GGA-PBE predicts that LuCo6Ge6 in P6/mmm has an average volume per atom of 13.4 Å3/atom.
In experiments on Ge (Fd-3m), the volume is 22.64 Å³/atom (298 K, diffraction). LDA gives simple cubic Ge an average volume per atom of 18.8 Å3/atom.
WC gives trigonal Na6S5O in P3 (ε_[1-100] = -1%, uniaxial) an average volume per atom of 21.7 Å3/atom.
r²SCAN predicts that orthorhombic GaIn2P3 in Imm2 has a distance from Ga to its farthest first-shell neighbor of 2.410 Å.
GFN1-xTB (tight binding) gives monoclinic Ge7Si5 in Cm (shear strain of +3% between the [001] and [010] directions) a strain energy of 2.285 meV atom⁻¹ and a shear stress component of 1.044 GPa.
GGA-PBE predicts that rhombohedral ordered Ga0.5Al0.5As0.5Sb0.5 in R3m has an a of 4.221 Å, a c of 20.73 Å, a volumetric mass density of 4.567 g/cm³, an average nearest-neighbor distance of 2.541 Å, a shortest Ga–neighbor distance in the first coordination shell of 2.495 Å and a distance from Ga to its farthest first-shell neighbor of 2.626 Å.
optB88-vdW gives Ti2NbN3 in P-3m1 an electronic DOS in a window of about ±0.2 eV centered on the Fermi energy of 0.457 states/eV per atom.
r²SCAN predicts that rhombohedral Hf7CN6 in R-3m has an average volume per atom of 11.6 Å3/atom.
In the lab, Co (Fm-3m) shows a volume of 11.17 Å³/atom (diffraction). GGA-PBE predicts that Co in Fm-3m has an average volume per atom of 10.9 Å3/atom.
rSCAN gives tetragonal ordered SrHf0.5Ti0.5O3 in P4/mcc (remark: doubtful) a directional harmonic mean hole mass ⟨1/m_h*⟩⁻¹ of 2.086 mₑ.
GGA-PBE gives rhombohedral AlScGaInS6 in R3 (remark: doubtful: it includes the strain energy of another functional's geometry) an E_f of -0.96 eV atom⁻¹.
PET-OMat-S (machine-learned potential) gives hexagonal MoTiZrC in P-6m2 a lowest ω_opt(Γ) (< 0 if imaginary) of -70.34 cm-1.
MACE-MPA-0 (machine-learned potential) predicts that trigonal ordered Ge0.5Si2Sn0.5C2 in P3m1 (remark: doubtful: it relaxed to a cell whose proportions differ from the given one's by over 8%) has an E_f of 0.16 eV atom⁻¹.
In the lab, unstrained TiO2 (anatase, I41/amd) shows a smallest direct gap of 3.5 eV. PBE0 gives anatase (TiO2) ((001)-plane biaxial strain: +2%) a calculated min. direct gap of 4.601 eV.
r²SCAN predicts that CrWN2 in Pmm2 (-2% uniaxial strain along [010]) has an electronic DOS in a window of about ±0.2 eV centered on the Fermi energy of 0.614 states/eV per atom, a mean Fermi speed of 3.323 10⁵ m/s, a strain energy of 8.042 meV atom⁻¹ and a uniaxial stress (tension positive) of -13.95 GPa.
GGA-PBEsol predicts that GeC in P63mc (on the lattice of SiC) (remark: without LO-TO splitting) has a highest optical phonon frequency at Γ of 901 cm-1.